Simulation summary

triclinic Ga5NPAs3 in P1, ordered Cm structure with 37% unlike-atom pairs | GFN1-xTB (tight binding) | mean atomic volume: 21.1 Å³ per atom
Cs2PF6 in Fm-3m | SevenNet-0 (machine-learned potential) | mean atomic volume: 34.1 Å³ per atom
monoclinic Ga2Si2S7 in C2/m | SevenNet-0 (machine-learned potential) | mean atomic volume: 22.6 Å³ per atom
triclinic C32H16B2Co2O8 in P-1, uniaxial strain ∥ [100]: +2.4% | rVV10 | mean atomic volume: 11.5 Å³ per atom [experiment: unstrained C32H16B2Co2O8 (P-1): volume 11.81 Å³/atom (93 K, diffraction)]
CsCdCl2Br in P4/mmm | CAM-B3LYP | mean atomic volume: 31.4 Å³ per atom
trigonal V2KBr6 in P-31m, ↑↓↑↓ spin stacking of (0001) planes | DFT (r2SCAN) | mean atomic volume: 31.5 Å³ per atom
MnCoPtAu6 in Cm | SevenNet-0 (machine-learned potential) | mean atomic volume: 16.7 Å³ per atom
Ti6AlPb in P-6m2 | PET-OMAD-S (machine-learned potential) | mean atomic volume: 17.1 Å³ per atom
La4Bi3Te in P2/c, -0.5% biaxial strain in the (100) plane | hybrid DFT (HSE06) | mean atomic volume: 35.6 Å³ per atom
Rb4PtAs2 in R-3m, at 3 GPa | DFT (LDA) | mean atomic volume: 32.2 Å³ per atom
tetragonal AlCoSc2 in P4/mmm | DFT (LDA) | mean atomic volume: 16.2 Å³ per atom
tetragonal Ni3PtFe2Cr2 in I4mm | DFT (PBEsol) | mean atomic volume: 11.3 Å³ per atom